{"formula": "R-phase BiFeO3", "xc": "optB88-vdW", "modulus of elasticity in shear (isotropic) [GPa]": 37.5, "aggregate Young's modulus [GPa]": 101, "Poisson's ratio (polycrystalline average)": 0.348, "stiffness matrix element C11 [GPa]": 216, "stiffness matrix element C12 [GPa]": 126, "stiffness matrix element C13 [GPa]": 56.6, "lab value": "C11 215 GPa (by acoustic pump-probe spectroscopy, on a single crystal)"}
{"formula": "beta-NaBH4", "sg": "P42/nmc, No. 137", "xc": "DFT (r2SCAN)", "modulus of elasticity in shear (isotropic) [GPa]": 12.8, "aggregate Young's modulus [GPa]": 32.5, "Poisson's ratio (polycrystalline average)": 0.266}
{"formula": "reedmergnerite (NaSi3BO8)", "xc": "vdW-DF2", "modulus of elasticity in shear (isotropic) [GPa]": 48.5, "aggregate Young's modulus [GPa]": 120, "Poisson's ratio (polycrystalline average)": 0.239, "stiffness matrix element C11 [GPa]": 213, "stiffness matrix element C12 [GPa]": 18.2, "stiffness matrix element C13 [GPa]": 49.1}
{"formula": "O'3-NaNiO2", "xc": "DFT (r2SCAN)", "modulus of elasticity in shear (isotropic) [GPa]": 81.0, "aggregate Young's modulus [GPa]": 202, "Poisson's ratio (polycrystalline average)": 0.245, "stiffness matrix element C11 [GPa]": 219, "stiffness matrix element C12 [GPa]": 84.9, "stiffness matrix element C13 [GPa]": 63.3}
{"formula": "B2 YMg", "sg": "Pm-3m, No. 221", "xc": "rVV10", "modulus of elasticity in shear (isotropic) [GPa]": 21.4, "aggregate Young's modulus [GPa]": 54.9, "Poisson's ratio (polycrystalline average)": 0.285, "stiffness matrix element C11 [GPa]": 53.6, "stiffness matrix element C12 [GPa]": 36.9, "stiffness matrix element C13 [GPa]": 36.9, "lab value": "shear modulus 26.8 GPa (Voigt average from measured stiffnesses), C11 53.3 GPa, C12 36.4 GPa"}
{"formula": "Li2GeO3", "sg": "Cmc21, No. 36", "xc": "revPBE", "modulus of elasticity in shear (isotropic) [GPa]": 40.5, "aggregate Young's modulus [GPa]": 99.5, "Poisson's ratio (polycrystalline average)": 0.229, "stiffness matrix element C11 [GPa]": 119, "stiffness matrix element C12 [GPa]": 34.2, "stiffness matrix element C13 [GPa]": 35.7}
{"formula": "cubic ZrW2O8", "sg": "P213, No. 198", "xc": "optB86b-vdW", "modulus of elasticity in shear (isotropic) [GPa]": 29.7, "aggregate Young's modulus [GPa]": 80.7, "Poisson's ratio (polycrystalline average)": 0.356, "stiffness matrix element C11 [GPa]": 145, "stiffness matrix element C12 [GPa]": 68.1, "stiffness matrix element C13 [GPa]": 68.1, "lab value": "C11 127.6 GPa (alpha, cubic, single crystal, 300 K, pulse-echo ultrasound), C12 75.5 GPa (0 K, resonant ultrasound)"}
{"formula": "chalcopyrite ZnGeAs2", "xc": "DFT (r2SCAN)", "modulus of elasticity in shear (isotropic) [GPa]": 44.0, "aggregate Young's modulus [GPa]": 109, "Poisson's ratio (polycrystalline average)": 0.240, "stiffness matrix element C11 [GPa]": 110, "stiffness matrix element C12 [GPa]": 49.1, "stiffness matrix element C13 [GPa]": 50.0}